Calculated properties

With DFT-HSE06, we obtain for ZrTi2AlB [P4/mmm] a bulk modulus of 137 GPa. With DFT-PBEsol, we obtain for BaInAlGe2 [P3m1] (remark: doubtful) a phonon-limited resistivity at 300 K of 68.4 μΩ cm. With DFT-r2SCAN, we obtain for hexagonal Laves phase Be2W a theoretical band gap of 0.00 eV. Calculations on Ta2Mn3Be [R-3m] with DFT-PBEsol yield a bulk modulus of 255 GPa. With DFT-PBEsol, we obtain for Al4CO4 [Cmc21] (biaxially strained by +1% in the (001) plane) an energy relative to the unstrained cell of 1.836 meV/atom and a mean in-plane stress, positive in tension of 2.344 GPa. Calculations on MgAl2Se4 [R-3m] with rev-vdW-DF2 yield an energy relative to the P-42m structure of 7.22 meV/atom. Calculations on LaCoGe3 [I4mm] with PET-OMAD-S (machine-learned potential) (remark: without LO-TO splitting) yield a top optical phonon of 283 cm-1. Calculations on ordered GaP0.8Sb0.2 [Cm] with DFT-r2SCAN yield a volume of 21.7 Å³/atom. With r2SCAN+D3(BJ)-ATM, we obtain for SrCdOTe [P63mc] (on the lattice of SrZnOTe) a theoretical smallest direct gap of 1.957 eV. With DFT-HSE06, we obtain for Hf3VC4 [Pm-3m] a density of states within about 0.4 eV of the Fermi level of 0.234 states/eV per atom, a shear modulus (Hill average) of 199.9 GPa, a Young's modulus (Hill average) of 476.3 GPa, an energy of mixing from HfC and VC in the Fm-3m structure of 158.3 meV/atom, a Poisson's ratio (Hill average) of 0.192 and a longitudinal speed of sound in a polycrystal of 6.798 km/s. Calculations on TiWRuC [P-6m2] with WC yield an energy of formation of -0.40 eV/atom. With TM, we obtain for FeCo2Zn [Fm-3m] a net moment of 1.22 μB/atom. Calculations on Pb2Si3C4Ge [R3m] (under 6 GPa pressure) with OFR2 yield a density of states within about 0.2 eV of the Fermi level of 0.109 states/eV per atom. With DFT-PBEsol, we obtain for Gd3HfO [P-4m2] a density of states within about 0.4 eV of the Fermi level of 1.023 states/eV per atom, a shear modulus (Hill average) of 43.68 GPa, a Young's modulus (Hill average) of 111.2 GPa, an elastic constant C11 of 124.0 GPa, an elastic constant C12 of 59.96 GPa and an elastic constant C13 of 60.55 GPa. Calculations on ordered Sn0.125Ge0.25Si0.625 [P3m1] with PET-OMat-S (machine-learned potential) yield an energy of formation of 0.08 eV/atom. With DFT (LDA), we obtain for WAs2 [C2/m] (biaxially strained by +1.2% in the (010) plane) a theoretical band gap of 0.00 eV. With r2SCAN+D3(BJ)-ATM, we obtain for K2YBiSe2S2 [P2/m] (remark: doubtful: it includes the strain energy of another functional's geometry) an energy of mixing from K2YBiS4 and K2YBiSe4 in the P2/m structure of 5.09 meV/atom. With DFT-PBEsol, we obtain for Ir2Au [I4/mmm] (with the lattice vectors of Ir2Pt) a density of states within about 0.2 eV of the Fermi level of 1.007 states/eV per atom, a mean Fermi velocity of 4.192 10⁵ m/s, a Drude plasma energy (mean over directions) of 6.433 eV, a Drude plasma energy (in the basal plane) of 6.368 eV, a Drude plasma energy (along c) of 6.561 eV and a resistivity times mean free path, ρλ (mean over directions) of 6.017 10⁻¹⁶ Ω m². With DFT-HSE06, we obtain for MgCO3 [P321] a theoretical band gap of 6.93 eV. Calculations on Cu2TlAlSeS3 [P1] with DFT-HSE06 yield a theoretical band gap of 1.18 eV. With DFT-PBEsol, we obtain for Y2BiO2 [I4/mmm] (ε_[100] = +3%, uniaxial) (remark: doubtful) an energy relative to the unstrained cell of 4.061 meV/atom. With HSEsol, we obtain for ordered Mg0.5Hg0.5O [R-3m] (under 4 GPa pressure) a theoretical band gap of 2.95 eV. Calculations on K2SnSe3 [P-1] (biaxially strained by -1% in the (001) plane) with r2SCAN+D3(BJ) yield a theoretical band gap of 2.15 eV. Calculations on CuGa2AsS2 [I-4m2] with r2SCAN+D3(BJ)+SOC yield an energy of formation of -0.62 eV/atom. Experimentally, unstrained MnPd (Pm-3m) has a volume of 15.63 Å³/atom (diffraction). Calculations on B2 MnPd [Pm-3m] (-1.2% biaxial strain in the (001) plane) with DFT-PBEsol (remark: not the ground state) yield a volume of 14.5 Å³/atom. Calculations on KAgH2 [C2/m] with DFT-r2SCAN yield an energy of formation of -0.09 eV/atom. With DFT (LDA), we obtain for BaAuSi2Ge [I4mm] a density of states within about 0.2 eV of the Fermi level of 0.231 states/eV per atom. With vdW-DF2, we obtain for Fe4Si3Ge [Im-3m] a shear modulus (Hill average) of 54.27 GPa, a Young's modulus (Hill average) of 147.7 GPa, a highest zone-centre vibration of the computed cell of 323.3 cm⁻¹, an energy of mixing from FeSi and FeGe in the Pm-3m structure of 38.32 meV/atom, a Poisson's ratio (Hill average) of 0.360 and a longitudinal speed of sound in a polycrystal of 6.057 km/s. With DFT-PBEsol, we obtain for SrGaB2O6 [R-3] (biaxially strained by +0.5% in the (0001) plane) a volume of 11.3 Å³/atom. Calculations on PdPtNi2 [P4/mmm] with PBEsol+DMFT yield a largest lasting moment of a d shell in the paramagnet of 0.440 μB, a largest instantaneous moment of a d shell of 1.065 μB and a mass enhancement of the quasiparticles of 1.977. With DFT-r2SCAN, we obtain for In2Ga2As3P [C2] a volume of 24.8 Å³/atom. With DFT-r2SCAN, we obtain for HfW2S2Se4 [P3m1] (remark: doubtful: it includes the strain energy of another functional's geometry) an energy of formation of -0.76 eV/atom.